Simulation summary

SiC (P3m1), -3% biaxial strain in the (10-10) plane by EDIP (force field) → cell volume per atom 9.9 A^3/atom [experimental value: unstrained SiC (24-layer polytype, R3m): volume = 10.37 Å³/atom (diffraction)]
tetragonal Pb<sub>2</sub>ZrTiO<sub>6</sub> (I4mm, #107) by SevenNet-0 (machine-learned potential) → cell volume per atom 14.2 A^3/atom
Au2BiSbS4 (Cc) by GGA-PBE → cell volume per atom 34.0 A^3/atom
cubic Hf<sub>3</sub>SnO<sub>8</sub> (P-43m, #215) by revTPSS → cell volume per atom 11.1 A^3/atom
orthorhombic LaSO (Cmce, #64), [100] axis strained uniaxially by +1.5% by MACE-MPA-0 (machine-learned potential) → cell volume per atom 19.8 A^3/atom [experimental value: unstrained LaSO (Cmce): volume = 19.43 Å³/atom (diffraction)]
cubic TiCoBi (F-43m, #216) by r²SCAN → cell volume per atom 17.9 A^3/atom
Pb2NbTiO6 (P4/mmm), +3.6% biaxial strain in the (110) plane by PET-OMat-S (machine-learned potential) → cell volume per atom 13.8 A^3/atom
trigonal In<sub>4</sub>TeSe<sub>2</sub>S (P3m1, #156) by SevenNet-0+D3(BJ) (machine-learned potential) → cell volume per atom 30.0 A^3/atom